Computed values

formula  symmetry  case  method  remark  cell volume per atom [Å³/atom]  measured
MgCdSTe  R3m  -1% biaxial strain in the (0001) plane  MS1  -  28.5  -
C3 Ca3 Se1  P6̄m2  -0.75% uniaxial strain along [0001]  PBEsol  -  18.4  -
Nb3 Rh1  Pm3̄n  -  optB88-vdW  -  17.1  volume 16.73 Å³/atom (diffraction)
C1 Cd1 Hf2  R3m  -  r2SCAN  -  17.6  -
Se1 Tl2  P3̄m1  -  HSE06  -  34.9  -
Nb1 Sn1 Zr1  I4/mmm  +2% biaxial strain in the (110) plane  MACE-MPA-0 (machine-learned potential)  -  22.1  -
ordered Sr₀.₅Ca₀.₅Te  P4/mmm  -  r2SCAN  -  35.3  -
K1 Na1 O6 Zr2  Cm  -  r2SCAN+D3(BJ)  -  13.9  -
CdCo3O4  P-4m2  -  MS1  not the ground state  13.1  -
wolframite-type GaTaO₄  -  -1% uniaxial strain along [100]  PBEsol  -  10.6  -
Cu4 Mg1 S3 Te2  R3m  -  r2SCAN  -  21.2  -
Sr2Sc3InO8  Cm  +1.5% biaxial strain in the (100) plane  r2SCAN  -  13.0  -